Simulation summary

In the lab, unstrained Y2Si2O7 (P-1) shows a volume of 11.89 Å³/atom (diffraction). Calculations on α-yttrium pyrosilicate (-1% [001] uniaxial strain) with PBEsol yield a volume of 12 Å³/atom. With r2SCAN, we obtain for LiNbO3-type zinc metastannate a volume of 11 Å³/atom. With LDA+U, we obtain for trigonal NiMn2O8 (P-3) (↑↑ spin arrangement) (remark: doubtful: the cell isn't fully relaxed) a volume of 12 Å³/atom. Calculations on orthorhombic Zn5NiPdSr (Imm2) with r2SCAN yield a volume of 18 Å³/atom. Calculations on Sn3Zn2Te5 (R-3m) (at 2 GPa) with PET-MAD-S 1.6 (machine-learned potential) yield a volume of 27 Å³/atom. Calculations on rhombohedral In2Ga2Co3 (R-3m) with PBEsol yield a volume of 15 Å³/atom. Calculations on orthorhombic CuTaTe5 (Cmcm) with rVV10 yield a volume of 29 Å³/atom. Calculations on 1T-niobium disulfide (-0.5% [0001] uniaxial strain) with r²SCAN+D3(BJ) yield a volume of 19 Å³/atom. Calculations on hexagonal SiHBr3 (P6_3) (under an applied pressure of 2 GPa) with r²SCAN+D3(BJ) yield a volume of 25 Å³/atom. As measured, unstrained UNaO4 (R-3m) has a volume of 13.28 Å³/atom (diffraction). Calculations on rhombohedral UNaO4 (R-3m) (+1.2% (0001) biaxial strain) with PBEsol yield a volume of 13 Å³/atom. With MACE-MPA-0 (machine-learned potential), we obtain for trigonal Sc6C (P-31m) a volume of 22 Å³/atom. When S (C2/c) is measured, the volume is 25.31 Å³/atom (163 K, diffraction). With r²SCAN+D3(BJ), we obtain for monoclinic sulfur (S) (C2/c) a volume of 25 Å³/atom. Calculations on cubic CdCa2SeO6 (Fm-3m) with r²SCANh yield a volume of 12 Å³/atom. Experiment gives unstrained VPO5 (Pnma) a volume of 11.87 Å³/atom (diffraction). Calculations on VPO5 (P42/mbc) (-1% uniaxial strain along [001]) with PBEsol yield a volume of 13 Å³/atom. Measurements on ZnV2O6 (C2) find a volume of 11.07 Å³/atom (diffraction). With r2SCAN, we obtain for brannerite-type zinc metavanadate (C2/m) a volume of 11 Å³/atom. Calculations on rhombohedral CdPb4S2Se3 (R3m) with r2SCAN yield a volume of 27 Å³/atom. Calculations on trigonal RhMgF6 (P-3) with r2SCAN yield a volume of 12 Å³/atom. As measured, AgF2 (Pbca) has a volume of 13.80 Å³/atom (diffraction). With rVV10, we obtain for orthorhombic silver(II) fluoride (AgF2) (Cmce) a volume of 14 Å³/atom. With PET-MAD-S 1.6+D3(BJ) (machine-learned potential), we obtain for monoclinic C3H9ClSn (P2_1/m) a volume of 12 Å³/atom. Calculations on rhombohedral LuCuTe2 (R-3m) with PET-OMAD-S+D3(BJ) (machine-learned potential) (remark: doubtful: it relaxed to a cell whose proportions differ from the given one's by over 8%) yield a volume of 23 Å³/atom. Calculations on YMnRh2 (P4/mmm) with PBEsol yield a volume of 16 Å³/atom. With PBEsol, we obtain for orthorhombic GaInMo2O8 (Imm2) (under an applied pressure of 2.5 GPa) a volume of 11 Å³/atom. With PET-OMat-S (machine-learned potential), we obtain for monoclinic Cu2NiIr (C2/m) a volume of 12 Å³/atom. Calculations on orthorhombic Mg2Sn3Se2Te3 (Immm) (-1.5% (001) biaxial strain) with PBEsol yield a volume of 27 Å³/atom. With PBEsol, we obtain for tetragonal Al4InAs4Sb (I-4m2) a volume of 25 Å³/atom. Experimentally, ZrI2 (P21/m) has a volume of 31.61 Å³/atom (diffraction). With rev-vdW-DF2, we obtain for rhombohedral zirconium diiodide (ZrI2) (R-3) a volume of 33 Å³/atom. With optB88-vdW, we obtain for HfRh4Zn2Si (P4/mmm) a volume of 14 Å³/atom. Experiment gives BiCl3 (Pna21) a volume of 27.58 Å³/atom (diffraction). Calculations on orthorhombic bismuth chloride (BiCl3) (Pmmn) with LDA yield a volume of 26 Å³/atom. Calculations on orthorhombic InAl2Co5 (Cmmm) with r2SCAN yield a volume of 12 Å³/atom. With HSE06, we obtain for tetragonal SnZnCdMgS4 (I-4) a volume of 25 Å³/atom. With HSE06, we obtain for trigonal Al2Fe9Ge (P-3m1) a volume of 13 Å³/atom. With EAM (force field), we obtain for monoclinic Ag2PtTi (P2_1/m) a volume of 17 Å³/atom.